| crystal | symmetry | method | remark | result | experiment |
|---|---|---|---|---|---|
| Ni7Ir3 | C2/m | r2SCAN meta-GGA | - | maximum on-site magnetic moment 0.92 μ_B; saturation magnetic polarisation J$_{s}$ 0.79 T; magnitude of the spin polarisation P at the Fermi energy 56 %; min(E$_{non}$-FM) − E$_{FM}$ 20 meV per magnetic atom | - |
| MnAl31 | Pm-3m | r2SCAN meta-GGA | - | maximum on-site magnetic moment 3.45 μ_B; saturation magnetic polarisation J$_{s}$ 0.07 T; magnitude of the spin polarisation P at the Fermi energy 2 %; min(E$_{non}$-FM) − E$_{FM}$ 33 meV per magnetic atom | - |
| MnTaNbO6 | P21212 | HSE06 hybrid DFT | - | maximum on-site magnetic moment 4.24 μ_B; saturation magnetic polarisation J$_{s}$ 0.00 T; min(E$_{non}$-FM) − E$_{FM}$ -5 meV per magnetic atom | - |
| monoclinic Gd2 Hf1 N3 | C2/m, no. 12 | r2SCAN meta-GGA | - | maximum on-site magnetic moment 6.91 μ_B; saturation magnetic polarisation J$_{s}$ 0.00 T; magnitude of the spin polarisation P at the Fermi energy 0.00 %; min(E$_{non}$-FM) − E$_{FM}$ -8 meV per magnetic atom | - |
| triclinic Cr7 O24 P6 | P-1, no. 2 | r²SCANh | - | maximum on-site magnetic moment 3.13 μ_B; saturation magnetic polarisation J$_{s}$ 0.00 T; min(E$_{non}$-FM) − E$_{FM}$ -21 meV per magnetic atom | - |
| triclinic Li16 Ni1 S32 Tl15 Zn16 | P1, no. 1 | r²SCANh | the magnetic order is undecided | maximum on-site magnetic moment 0.94 μ_B; saturation magnetic polarisation J$_{s}$ 0.01 T | - |
| monoclinic Mn3 Ti1 | Cm, no. 8 | r2SCAN meta-GGA | - | maximum on-site magnetic moment 3.74 μ_B; saturation magnetic polarisation J$_{s}$ 0.00 T; magnitude of the spin polarisation P at the Fermi energy 0.00 % | - |
| triclinic F48 Ge7 Pb8 V1 | P-1, no. 2 | r2SCAN meta-GGA | the magnetic order is undecided | maximum on-site magnetic moment 0.76 μ_B; saturation magnetic polarisation J$_{s}$ 0.01 T; min(E$_{non}$-FM) − E$_{FM}$ 0.0 meV per magnetic atom | - |
| Sr7Mg16PdP16 | Cm | r²SCANh | the magnetic order is undecided | maximum on-site magnetic moment 0.57 μ_B; saturation magnetic polarisation J$_{s}$ 0.00 T | - |
| cubic In1 Ni16 O32 Ti7 | P-43m, no. 215 | HSE06 hybrid DFT | the magnetic order is undecided | maximum on-site magnetic moment 1.70 μ_B; saturation magnetic polarisation J$_{s}$ 0.30 T; min(E$_{non}$-FM) − E$_{FM}$ -4 meV per magnetic atom | - |
| monoclinic Gd1 O4 Ta1 | P2/c, no. 13 | r2SCAN meta-GGA | - | maximum on-site magnetic moment 6.87 μ_B; saturation magnetic polarisation J$_{s}$ 0.00 T; min(E$_{non}$-FM) − E$_{FM}$ -1 meV per magnetic atom | Gd1 O4 Ta1 (C2/c): saturation moment per atom = 1.147 μB (powder, saturating magnetisation at 2 K and 9 T) |
| Ba7RhTa16O48 | P-31m | r²SCANh | the magnetic order is undecided | maximum on-site magnetic moment 2.43 μ_B; saturation magnetic polarisation J$_{s}$ 0.03 T | - |
| orthorhombic GdTiO$_{3}$ | - | r2SCAN meta-GGA | - | maximum on-site magnetic moment 6.80 μ_B; saturation magnetic polarisation J$_{s}$ 1.19 T; min(E$_{non}$-FM) − E$_{FM}$ -35 meV per magnetic atom | saturation moment per atom = 1.16 μB (at high field, magnetization) |
| orthorhombic Cu1 N48 W23 | C222, no. 21 | r2SCAN meta-GGA | - | maximum on-site magnetic moment 0.84 μ_B; saturation magnetic polarisation J$_{s}$ 0.04 T; magnitude of the spin polarisation P at the Fermi energy 100 %; min(E$_{non}$-FM) − E$_{FM}$ 7 meV per magnetic atom | - |
| tetragonal Ga4 Li3 Mn1 | I4/mmm, no. 139 | r2SCAN meta-GGA | - | maximum on-site magnetic moment 3.59 μ_B; saturation magnetic polarisation J$_{s}$ 0.00 T; magnitude of the spin polarisation P at the Fermi energy 0.00 %; min(E$_{non}$-FM) − E$_{FM}$ -31 meV per magnetic atom | - |
| trigonal Mn2 O6 Sc1 | P-31m, no. 162 | r2SCAN meta-GGA | - | maximum on-site magnetic moment 2.31 μ_B; saturation magnetic polarisation J$_{s}$ 0.64 T; magnitude of the spin polarisation P at the Fermi energy 100 %; min(E$_{non}$-FM) − E$_{FM}$ 23 meV per magnetic atom | - |
| cubic Fe14 Ga1 Mn1 | Pm-3m, no. 221 | r2SCAN meta-GGA | - | maximum on-site magnetic moment 3.36 μ_B; saturation magnetic polarisation J$_{s}$ 2.43 T; magnitude of the spin polarisation P at the Fermi energy 36 %; min(E$_{non}$-FM) − E$_{FM}$ 18 meV per magnetic atom | - |
| monoclinic C3 Dy6 S2 | C2/m, no. 12 | r2SCAN meta-GGA | 4f moments left out; the magnetic order is undecided | maximum on-site magnetic moment 0.02 μ_B; saturation magnetic polarisation J$_{s}$ 0.05 T; magnitude of the spin polarisation P at the Fermi energy 31 % | - |
| orthorhombic CaVO3 | Pnma | r2SCAN meta-GGA | - | maximum on-site magnetic moment 0.82 μ_B; saturation magnetic polarisation J$_{s}$ 0.22 T; magnitude of the spin polarisation P at the Fermi energy 100 %; min(E$_{non}$-FM) − E$_{FM}$ 12 meV per magnetic atom | - |
| Ca8MnGe7O24 | P-1 | r²SCANh | the magnetic order is undecided | maximum on-site magnetic moment 2.53 μ_B; saturation magnetic polarisation J$_{s}$ 0.09 T; min(E$_{non}$-FM) − E$_{FM}$ -1 meV per magnetic atom | - |
| monoclinic KFeC$_{6}$O$_{6}$N$_{3}$·4H$_{2}$O | P2/c, no. 13 | r²SCAN+rVV10 | - | maximum on-site magnetic moment 3.68 μ_B; saturation magnetic polarisation J$_{s}$ 0.00 T; min(E$_{non}$-FM) − E$_{FM}$ -5 meV per magnetic atom | - |
| FeNi4 | I4/m | r2SCAN meta-GGA | - | maximum on-site magnetic moment 3.09 μ_B; saturation magnetic polarisation J$_{s}$ 1.27 T; magnitude of the spin polarisation P at the Fermi energy 72 %; min(E$_{non}$-FM) − E$_{FM}$ 70 meV per magnetic atom | FeNi4 (Fm-3m): saturation magnetisation = 1.05 T (298 K, bulk) |
| monoclinic Fe5 Sn1 | C2/m, no. 12 | r2SCAN meta-GGA | - | maximum on-site magnetic moment 2.81 μ_B; saturation magnetic polarisation J$_{s}$ 1.92 T; magnitude of the spin polarisation P at the Fermi energy 28 %; min(E$_{non}$-FM) − E$_{FM}$ 118 meV per magnetic atom | - |
| tetragonal Ca11 O16 Sr4 V1 | I4/mmm, no. 139 | r²SCAN0 | the magnetic order is undecided | maximum on-site magnetic moment 2.41 μ_B; saturation magnetic polarisation J$_{s}$ 0.08 T; min(E$_{non}$-FM) − E$_{FM}$ 0.0 meV per magnetic atom | - |
| orthorhombic Cr1 Cu1 O4 | Cmcm, no. 63 | HSE06 hybrid DFT | - | maximum on-site magnetic moment 0.76 μ_B; saturation magnetic polarisation J$_{s}$ 0.00 T; min(E$_{non}$-FM) − E$_{FM}$ -1 meV per magnetic atom | - |
| monoclinic Pt5 Rh2 | C2/m, no. 12 | r2SCAN meta-GGA | - | maximum on-site magnetic moment 1.04 μ_B; saturation magnetic polarisation J$_{s}$ 0.45 T; magnitude of the spin polarisation P at the Fermi energy 4 %; min(E$_{non}$-FM) − E$_{FM}$ 27 meV per magnetic atom | - |
| monoclinic Co2 Mg3 Nd4 | P2/m, no. 10 | r2SCAN meta-GGA | 4f moments left out; the magnetic order is undecided | maximum on-site magnetic moment 1.35 μ_B; saturation magnetic polarisation J$_{s}$ 0.00 T; magnitude of the spin polarisation P at the Fermi energy 0.00 %; min(E$_{non}$-FM) − E$_{FM}$ -1 meV per magnetic atom | - |
| tetragonal Cr2 Cu1 O4 | I4$_{1}$/amd, no. 141 | r²SCAN+U | - | maximum on-site magnetic moment 2.42 μ_B; saturation magnetic polarisation J$_{s}$ 0.82 T; min(E$_{non}$-FM) − E$_{FM}$ -90 meV per magnetic atom | ordered moment = 2.61 μB (for Cr, the total of its ferrimagnetic and antiferromagnetic components, at 2 K, by neutron diffraction, on a powder), saturation moment per atom = 0.071 μB (tetragonally distorted normal spinel) |
| Tm2CoSi2 | C2/m | r2SCAN meta-GGA | 4f moments left out | maximum on-site magnetic moment 0.86 μ_B; saturation magnetic polarisation J$_{s}$ 0.15 T; magnitude of the spin polarisation P at the Fermi energy 54 %; min(E$_{non}$-FM) − E$_{FM}$ 8 meV per magnetic atom | - |
| tetragonal Ir17 Mg36 Tc1 | P4/mmm, no. 123 | DFT (PBEsol) | - | maximum on-site magnetic moment 1.09 μ_B; saturation magnetic polarisation J$_{s}$ 0.00 T; magnitude of the spin polarisation P at the Fermi energy 0.00 %; min(E$_{non}$-FM) − E$_{FM}$ -4 meV per magnetic atom | - |
| tetragonal La1 O4 Pd2 | I4$_{1}$/a, no. 88 | r2SCAN meta-GGA | the magnetic order is undecided | maximum on-site magnetic moment 0.12 μ_B; saturation magnetic polarisation J$_{s}$ 0.06 T; magnitude of the spin polarisation P at the Fermi energy 28 %; min(E$_{non}$-FM) − E$_{FM}$ 3 meV per magnetic atom | - |
| tetragonal Ce1 Ga6 Pd1 | P4/mmm, no. 123 | r2SCAN meta-GGA | the magnetic order is undecided | maximum on-site magnetic moment 1.01 μ_B; saturation magnetic polarisation J$_{s}$ 0.08 T; magnitude of the spin polarisation P at the Fermi energy 4 %; min(E$_{non}$-FM) − E$_{FM}$ 2 meV per magnetic atom | saturation moment per atom = 0.1375 μB (layered tetragonal, single crystal, in a saturating field, 2 K, SQUID magnetization) |